Crystal	Space group	Case	Method	Remark	Result	experiment
Ni<sub>5</sub>Cu<sub>2</sub>Au<sub>2</sub>	Immm	+1% (001) biaxial strain	PET-OMat-S (machine-learned potential)	-	mean atomic volume 12.7 Å³ per atom	-
Co<sub>3</sub>AuNi<sub>4</sub>	Cm	-	GGA-PBEsol	-	average of the 12 shortest interatomic distances from the Au site 2.572 Å	-
Au<sub>2</sub>Ag<sub>3</sub>	P2/m	-	EAM (force field)	-	Θ<sub>D</sub> (elastic) 201.6 K	-
Cs<sub>2</sub>AlH<sub>5</sub>	P4/mmm	-	GGA-PBEsol	doubtful	directional harmonic mean hole mass ⟨1/m<sub>h</sub>*⟩⁻¹ 0.867 m0	-
InAl<sub>3</sub>P<sub>2</sub>SbAs	Cm	+1% (100) biaxial strain	HSE06	-	mean atomic volume 24.6 Å³ per atom	-
HfGeN2O	Cc	-0.5% biaxial strain in the (001) plane	PET-MAD-S 1.6+D3(BJ) (machine-learned potential)	-	mean atomic volume 16.6 Å³ per atom	-
magnesium sesquicarbide	Pnnm	-	HSE06+BSE	-	binding energy of the lowest Q = 0 exciton 0.676 eV; E<sub>opt</sub> (first bright exciton) 3.048 eV; photon energy at which the absorption coefficient reaches 10 μm⁻¹ 2.887 eV; reflectance at 589 nm 19.64 %; real refractive index (589 nm) 2.592	-
Ca<sub>2</sub>GeS<sub>4</sub>	P2<sub>1</sub>/m	-	HSE06	-	average of the 6 shortest interatomic distances from the Ca site 2.915 Å	-
Co5Ge3	Cmmm	+2.4% biaxial strain in the (010) plane	r²SCAN	-	density of states within about 0.2 eV of the Fermi energy 0.610 states/eV per atom; degree of spin polarisation around E<sub>F</sub> -9.81 %; maximum local spin moment 1.316 μB	-
LaTiNi	Pnma	-	r²SCAN	-	crystallographic density D<sub>x</sub> 6.610 g/cm3; average nearest-neighbor distance ⟨d<sub>NN</sub>⟩ 2.456 Å; lattice parameter a 7.485 Å; unit-cell edge length b 4.561 Å; lattice parameter c 7.227 Å; mean distance between the La site and its first-shell neighbors 2.674 Å	-
FeCo<sub>3</sub>	Pm-3m	-	v2-sregTM	-	net magnetic moment μ 1.89 Bohr magnetons per atom	-
CaAuZn2Ge	I4mm	-	HSE06	-	lowest optical phonon frequency at Γ (imaginary shown as negative) 72.41 1/cm	-
K<sub>2</sub>SrZn<sub>2</sub>Se<sub>3</sub>S	P-1	-	r²SCAN	-	electron effective mass m* 0.26 m0	-
cubic CaSiO3 perovskite	Pm-3m	at 3 GPa	rigid-ion Morse (force field)	-	mean atomic volume 9.5 Å³ per atom	CaSiO3 (P-1) at ambient pressure: volume = 13.36 Å³/atom (diffraction)
hexagonal tantalum disilicide	-	+1.5% (0001) biaxial strain	CHGNet 0.3.0 (machine-learned potential)	-	mean atomic volume 14.9 Å³ per atom	unstrained TaSi2 (P6422): volume = 14.47 Å³/atom (diffraction)
ordered Sn<sub>0.5</sub>Ge<sub>0.5</sub>O<sub>2</sub>	I-4	-	HSE06	-	calculated E<sub>g</sub> (direct) 4.954 eV; median photon energy of the optical transitions 11.50 eV	-